We ran HSE06 on PuNbO$_{4}$ (No. 15) and found that its computed minimum vertical gap between the valence and conduction bands is 2.67 eV.

In experiments on Tm2PbSe4 (orthorhombic, Pnma), the density is 7.594 g/cm³ (calculated from X-ray cell). When tetragonal Tm₂PbSe₄ (I4̄2d, no. 122) is calculated with r²SCAN+rVV10, the density is 8.42 g/cm³ and the E$_{compound}$ − E$_{competing}$ phases is 102 meV atom⁻¹.

When La$_{16}$Al$_{13}$ (No. 189) is calculated with r2SCAN, the compression modulus is 44 GPa.

When CaMg$_{4}$Zn$_{2}$ (No. 136) is calculated with r²SCAN+rVV10, the shear modulus is 21 GPa and the modulus of elasticity in tension is 54 GPa.

When ordered Mg$_{0.5}$Cd$_{0.4375}$Zn$_{0.0625}$Te$_{0.25}$Se$_{0.75}$ (No. 1) is calculated with HSEsol, the computed E$_{gap}$ with SO coupling is 2.16 eV, the density is 4.64 g/cm³ and the E$_{compound}$ − E$_{competing}$ phases is 55 meV atom⁻¹.

When sodium cerium molybdate (NaCeMo$_{2}$O$_{8}$) (No. 82) is calculated with r2SCAN, the shear modulus is 33 GPa and the modulus of elasticity in tension is 87 GPa.

We ran HSE06 on Ca$_{6}$HfO$_{8}$ (No. 225) and found that its volume per atom is 14.5 Å³ per atom.

We ran r2SCAN on ZrNiAs (No. 62) and found that its net magnetic moment μ is 0.00 μB per atom.

When ordered ZnTe$_{0.8}$Se$_{0.2}$ (No. 82) is calculated with HSE06, the computed minimum vertical gap between the valence and conduction bands is 2.29 eV and the computed E$_{gap}$ with SO coupling is 2.01 eV.

When a CsHoTe$_{2}$(0001) slab (No. 166) is calculated with r²SCAN+rVV10, the specific surface energy is 0.46 J m⁻².

When ZrNbCCl (R3m) is calculated with r2SCAN, the volume per atom is 16.0 Å³ per atom.

We ran r2SCAN on MgPt$_{2}$Ga$_{2}$ (No. 164) and found that its enthalpy of formation is -0.74 eV/atom.

When Mg$_{2}$InTaO$_{6}$ (No. 146) is calculated with HSE06, the computed minimum vertical gap between the valence and conduction bands is 5.64 eV and the computed E$_{gap}$ with SO coupling is 5.49 eV.

We ran r²SCAN+rVV10 on Cs2Hg6S7 (P42nm) and found that its compression modulus is 38 GPa.

Experimentally, CoSn(BO3)2 (R-3) has a saturation moment per atom of 0.213 μB (powder, in a saturating field, 1.8 K, saturation magnetization in fields up to 14 T). We ran r²SCAN+U on CoSn(BO$_{3}$)$_{2}$ (No. 148) (remark: the magnetic order is undecided) and found that its net magnetic moment μ is 0.30 μB per atom.

We ran r2SCAN on the (1 1 1) facet of dihafnium nitride (Hf$_{2}$N) (No. 136) and found that its specific surface energy is 2.19 J m⁻².